First-principles data

PET-OMATPES (a learned potential that was trained on r2SCAN), at its own relaxed structure and not DFT's run on L10 PtFe finished: enthalpy of formation = -0.35 eV/atom [observed: formation enthalpy -45.9 kJ/mol (give or take 0.02)]
PBEsol run on hexagonal Fe12BaO19 (P63/mmc, hexagonal) finished: enthalpy of formation = -1.42 eV/atom
r2SCAN run on rock-salt NaH finished: enthalpy of formation = -0.29 eV/atom [observed: formation enthalpy -56.3 kJ/mol (at 298 K, from a table of selected values)]
SCAN run on alpha-Pt2Si finished: enthalpy of formation = -0.91 eV/atom [observed: formation enthalpy -190 kJ/mol (298.15 K, calorimetry)]